We ran r²SCAN+rVV10 on TcTe$_{7}$S$_{4}$O$_{27}$F in P1 and found that its mean atomic volume is 14.2 Å^3/atom. We ran r²SCAN on Fe5Al2Ge in P4/nmm and found that its mean atomic volume is 12.5 Å^3/atom. We ran vdW-DF-cx on vulcanite (CuTe) in Pmmn and found that its mean atomic volume is 21.9 Å^3/atom. In experiments on it, the volume is 22.45 Å³/atom (diffraction). We ran r²SCAN on Ti$_{2}$HfB$_{6}$ in R$\bar{3}$m and found that its mean atomic volume is 9.0 Å^3/atom. When Ag$_{3}$Ti in P6$_{3}$/mmc is calculated with OFR2, the mean atomic volume is 16.7 Å^3/atom. When HfZn$_{2}$O$_{4}$ in R$\bar{3}$ is calculated with HSE06, the mean atomic volume is 13.4 Å^3/atom. When CuZnAl2GeAs3S2 in C222 is calculated with r²SCAN, the mean atomic volume is 20.8 Å^3/atom. We ran r²SCAN on BaSb$_{2}$O$_{4}$ in C2/m and found that its mean atomic volume is 21.7 Å^3/atom. We ran r²SCAN+rVV10 on SnMg$_{14}$Se$_{16}$ in I4/mmm and found that its mean atomic volume is 21.1 Å^3/atom. We ran r²SCAN+rVV10 on KBa2Ge3SbSe in Fmm2 and found that its mean atomic volume is 31.8 Å^3/atom. We ran r²SCAN+U on Ti$_{4}$Fe$_{3}$CaO$_{12}$ in Im$\bar{3}$ and found that its mean atomic volume is 10.5 Å^3/atom. We ran GGA-PBEsol on Al$_{8}$ZnPt$_{3}$IrNi$_{6}$Nb in Imm2 and found that its mean atomic volume is 12.8 Å^3/atom. When tellurium dioxide (TeO$_{2}$) in Ia$\bar{3}$ is calculated with r²SCAN, the mean atomic volume is 16.0 Å^3/atom. In the lab, TeO2 (P41212) shows a volume of 14.70 Å³/atom (diffraction). When HfNb4Si2Sb in C2/m is calculated with r²SCAN, the mean atomic volume is 17.4 Å^3/atom. When SrIr4In2Ge4 in I-42m is calculated with HSE06, the mean atomic volume is 19.1 Å^3/atom. When SnW$_{4}$Ta in I4/mmm is calculated with r²SCAN, the mean atomic volume is 17.8 Å^3/atom. When Mg$_{3}$Lu$_{6}$O$_{2}$N$_{2}$Se$_{6}$F$_{2}$ in P$\bar{1}$ is calculated with r²SCAN+rVV10, the mean atomic volume is 17.6 Å^3/atom. We ran r²SCAN on Al$_{32}$Co$_{15}$Zr$_{12}$ in P4/mmm and found that its mean atomic volume is 14.8 Å^3/atom. When CsMnSe2 in P6222 is calculated with r²SCAN+rVV10, the mean atomic volume is 32.3 Å^3/atom. When InAu$_{3}$AgPd$_{5}$ in P4/mmm is calculated with r²SCAN, the mean atomic volume is 16.4 Å^3/atom. When Gd3Lu4ScH8O8 in P1 is calculated with r²SCAN, the mean atomic volume is 13.2 Å^3/atom. When Mn$_{2}$VC$_{2}$ in Cmcm is calculated with r²SCAN, the mean atomic volume is 9.7 Å^3/atom. We ran r²SCAN on Ni5Ge in Cmme and found that its mean atomic volume is 10.9 Å^3/atom. We ran r²SCAN+rVV10 on Be$_{2}$CaSrO$_{4}$ in Pc and found that its mean atomic volume is 10.9 Å^3/atom.